When Se(P) in Al2NP (space group No. 156) (25% Se) is calculated with DFT (PBEsol), the unit-cell edge length a is 3.465 Å, the c is 5.861 Å, the average distance from the dopant site to its 4 nearest neighbors is 2.419 Å and the volume change per atom is 1.972 %. When Ge9Sn (space group No. 160) is calculated with DFT (PBE), the D(E) averaged from about 0.4 eV below to about 0.4 eV above EF is 0.056 states/eV per atom. When the (010) surface of AsPRu2 (space group No. 26) (19.4 Å film) is calculated with DFT (PBE), the vacuum work function is 4.17 eV. When the (11-20) surface of CSi3 (space group P3m1) (6.8 Å film) is calculated with optB88-vdW, the E_surf is 0.89 J/m^2. We ran DFT-LDA on the (10-10) surface of wurtzite AlN (10.8 Å film) (remark: doubtful: it includes the strain energy of another functional's geometry) and found that its E_surf is 2.62 J/m^2. When the (001) surface of diamond cubic Si (4.1 Å film, hydrogen-capped) is calculated with DFT (PBE), the electron affinity is 3.36 eV. When Re4TiZr (space group No. 186) is calculated with revTPSS, the theoretical band gap is 0.00 eV. When the (10-10) surface of MgO6Zn5 (space group No. 157) (4.9 Å film) is calculated with MACE-MPA-0+D3(BJ) (machine-learned potential), the E_surf is 1.27 J/m^2. We ran PBE+D3(BJ) on Sb2Se3 (space group Pnma) and found that its theoretical band gap is 0.77 eV. Experiment gives it a band gap of 1.2 eV (orthorhombic). When the (11-20) surface of CdSeTeZn (space group No. 160) (8.6 Å film) is calculated with DFT (r2SCAN), the E_surf is 0.33 J/m^2. We ran DFT (PBE) on Al6PdZn (space group No. 47) and found that its D(E) averaged from about 0.4 eV below to about 0.4 eV above EF is 0.347 states/eV per atom. When the (111) surface of Ni3Si (space group No. 221) (10.0 Å film) is calculated with RPBE, the theoretical band gap is 0.00 eV. Measurements on bulk Ni3Si (Pm-3m) find a band gap of 0 eV (metallic, no gap). When a two-dimensional crystal of 2H-S2Ta (2 layers) is calculated with r²SCAN+D3(BJ), the cleavage energy is 0.47 J/m^2. When wurtzite CdTe (space group P63mc) is calculated with hybrid DFT (HSE06), the theoretical widest gap in the density of states around EF is 1.554 eV and the theoretical occupied-unoccupied gap is 1.554 eV. When CdTe (P63mc) is measured, the band gap is 1.47 eV (film, UV-Vis absorption). We ran PBEsol+D3 on a two-dimensional crystal of Ga6SSe3Te2 (remark: doubtful) and found that its electron affinity is 3.91 eV. We ran SevenNet-l3i5 (machine-learned potential) on In5N4As (space group Imm2) and found that its heat of formation is 0.11 eV atom⁻¹.